Simulation summary

| compound | space group | case | expt. | method | volume [Å^3/atom] |
|---|---|---|---|---|---|
| Ta4AlW5 | P4/mmm, tetragonal | biaxial ε_∥ = -1%, (001) plane | - | DFT-r2SCAN | 16.4 |
| AgCuZnPbSe4 | I-4, tetragonal | - | - | DFT-r2SCAN | 25.5 |
| BaPtSi3 | I4mm, tetragonal | - | - | DFT-HSE06 | 19.4 |
| CoCu2Sn2 | P-6m2, hexagonal | - | - | DFT-HSE06 | 16.1 |
| Ca2HgZnS4 | R3m, rhombohedral | - | - | DFT-PBEsol | 25.9 |
| Sr2CuIn3 | Cm, monoclinic | - | - | DFT-PBEsol | 26.5 |
| B2 PdCu | Pm-3m, cubic | biaxial ε_∥ = -1%, (111) plane | unstrained PdCu (Pm-3m): volume 13.34 Å³/atom (diffraction) | DFT-r2SCAN | 13.1 |
| Ba3SrTaNbS9 | P3m1 | - | - | MACE-MPA-0 (machine-learned potential) | 27.8 |